When a neutral aluminum monovacancy (V_{Al}) in magnesium zinc aluminum germanide Mg3ZnAl3Ge2 (P31m, No. 157) (27-atom cell, from the pure elements) is calculated with HSE06 hybrid DFT (remark: doubtful: it includes the strain energy of another functional's geometry), the defect formation energy is 0.38 eV.
When a neutral aluminum-on-scandium antisite (Al_{Sc}) (site 3 of 3) in scandium indium aluminum nitride Sc3InAl2N6 (Cm, No. 8) (36-atom cell) is calculated with LAK, the calculated widest gap near the Fermi level is 2.027 eV and the calculated gap between filled and empty levels is 2.027 eV.
We ran PBEsol+DMFT on a neutral iron monovacancy (V_{Fe}) in manganese iron gallium carbide Mn2FeGaC (P4/mmm, No. 123) (30-atom cell) and found that its largest lasting moment of a d shell in the paramagnet is 2.554 μB and its largest instantaneous moment of a d shell is 3.003 μB.
We ran r2SCAN meta-GGA on the (10-10) face of Sc-Co-Ga compound Sc2Co3Ga (P63/mmc, No. 194) (8.6 Å film) and found that its net moment is 0.67 μB/atom.
When a neutral Te vacancy (site 3 of 7) in Be3Zn4Te7 (R3m) (42-atom cell) is calculated with DFT (PBEsol), the calculated widest gap near the Fermi level is 0.746 eV and the calculated gap between filled and empty levels is 0.746 eV.
We ran r2SCAN meta-GGA on a substitutional magnesium impurity at the aluminum site (Mg_{Al}) in Ru-Al compound RuAl2 (I4/mmm, No. 139) (1 in 18) and found that its lattice constant a is 3.124 Å, its lattice constant c is 8.507 Å, its mean distance from the doped site to its 14 nearest neighbours is 2.821 Å and its change in volume per atom is 0.938 %.
When neutral carbon in an interstitial position (C_{i}) in nickel indium bismuth antimonide Ni6In2BiSb (P-6m2, No. 187) (30-atom cell, from the pure elements) is calculated with r2SCAN+SOC (remark: doubtful: a reported test of magnetic order or of stability may not show what is said of it), the defect formation energy is 0.46 eV.
We ran r2SCAN+D3(BJ)-ATM on a substitutional scandium impurity at the titanium site (Sc_{Ti}) (site 2 of 2) in Ti4InC2P (P-6m2, No. 187) (1 in 16) and found that its substitution energy is 0.33 eV.
When a substitutional platinum impurity at the nickel site (Pt_{Ni}) (site 2 of 3) in W-Ni compound WNi7 (P-6m2, No. 187) (1 in 21) is calculated with HSE06 hybrid DFT (remark: doubtful: it includes the strain energy of another functional's geometry), the substitution energy is -0.51 eV.
When the (11-20) face of titanium palladium nitride Ti2PdN (R-3m, No. 166) (7.3 Å film) is calculated with r2SCAN+D3(BJ), the density of states within about 0.2 eV of the Fermi level is 0.679 states/eV per atom.
We ran HSE06 hybrid DFT on HfZr4Zn5 (P4/mmm) and found that its calculated band gap is 0.00 eV.
We ran TASK on a substitutional chlorine impurity at the oxygen site (Cl_{O}) (site 2 of 3) in CsTaP2O8 (C2/m, No. 12) (1 in 24) and found that its net spin moment of the cell is 1 μB and its largest spin moment on one atom is 0.372 μB.
We ran r2SCAN meta-GGA on a neutral copper monovacancy (V_{Cu}) (next to 10 Cu) in Y-Cu-Zn compound YCu11Zn (P-1, No. 2) (26-atom cell) and found that its density of states within about 0.4 eV of the Fermi level is 0.358 states/eV per atom.
When a substitutional cobalt impurity at the manganese site (Co_{Mn}) in strontium manganese nickel arsenide SrMnNiAs2 (I-4m2, No. 119) (1 in 5) is calculated with r2SCAN meta-GGA (remark: doubtful: two programs disagree under PBEsol), the lattice constant c is 12.04 Å.
When a substitutional platinum impurity at the iridium site (Pt_{Ir}) (next to 12 Ir) in Ru-Ir compound RuIr7 (Fm-3m, No. 225) (1 in 28) is calculated with PET-OMat-S (machine-learned potential), the substitution energy is 0.21 eV.
When the (100) face of Nb-V-Mo compound NbV6Mo2 (C2/m, No. 12) (9.1 Å film) is calculated with HISS, the work function is 3.75 eV.
When monoclinic Cu2SiS3 is calculated with DFT (PBEsol), the volume is 17.1 Å³/atom.
When Zr4ZnCdO (P-1) is calculated with r2SCAN+D3(BJ)-ATM (remark: doubtful: it includes the strain energy of another functional's geometry), the energy of mixing from Zr4Zn2O and Zr4Cd2O in the C2/m structure is 18.54 meV/atom.
We ran r2SCAN meta-GGA on wilkmanite (trinickel tetraselenide) and found that its density of states within about 0.2 eV of the Fermi level is 0.551 states/eV per atom.
We ran HSE06 hybrid DFT on a substitutional vanadium impurity at the molybdenum site in Ta-W-Mo compound Ta3W3Mo (R3m, No. 160) (1 in 4) and found that its substitution energy is 0.34 eV.
We ran DFT (PBEsol) on a neutral gold-on-palladium antisite (Au_{Pd}) in Pd-Au-Bi compound PdAuBi6 (R-3, No. 148) (32-atom cell) and found that its density of states within about 0.4 eV of the Fermi level is 0.485 states/eV per atom.
We ran HSEsol on the (001) surface of MgZnO2 (I41/amd) (4.3 Å film) and found that its calculated band gap is 2.76 eV. Measurements on MgZnO2 (alloy, P63mc) find a band gap of 4.5 eV (film).
We ran HSE06 hybrid DFT on the (010) face of Ga3P2As (Cc, No. 9) (17.5 Å film) and found that its calculated band gap is 1.66 eV.
When In substituting for Ag (site 1 of 2) in Ag3PS4 (Pmn21) (1 in 12) is calculated with DFT (PBEsol), the substitution energy is 0.08 eV.
We ran DD-r2SCANH on BaTiO3 (barium titanate) (Amm2, No. 38) and found that its calculated widest gap near the Fermi level is 4.431 eV and its calculated gap between filled and empty levels is 4.431 eV. In the lab, BaTiO3 (perovskite) shows a band gap of 3.4 eV (thermal gap (electron-hole ionisation enthalpy), extrapolated to 0 K).
We ran vdW-DF-C09 on Pt3TeSe3S2 (Cm, No. 8) (remark: doubtful: it includes the strain energy of another functional's geometry) and found that its energy of formation is -0.36 eV/atom.
When neutral copper in an interstitial position (Cu_{i}) in KCaCl3 (potassium calcium chloride) (Cmcm, No. 63) (30-atom cell, from the pure elements) is calculated with DFT (PBEsol) (remark: doubtful), the defect formation energy is 3.63 eV.
When a substitutional cadmium impurity at the mercury site (Cd_{Hg}) in a sheet of HgI2 (mercuric iodide) (1 in 8) is calculated with DFT-LDA, the ionization energy is 6.58 eV.
We ran HSE06 hybrid DFT on Ag2Cu2TeO6 (C2/m, No. 12) (remark: not the ground state) and found that its calculated band gap is 2.17 eV.
We ran r2SCAN meta-GGA on a thin film exposing the (001) face of NiSi (nickel monosilicide) (about 8 Å thick) and found that its density of states within about 0.2 eV of the Fermi level is 0.425 states/eV per atom.
When the (010) face of Al2NP (Cm, No. 8) (6.9 Å film) is calculated with r2SCAN meta-GGA, the ionization energy is 5.64 eV.
When Hf substituting for Ti (site 1 of 7) in Ti13Nb3 (Amm2) (1 in 26) is calculated with DFT (PBEsol), the substitution energy is 0.18 eV.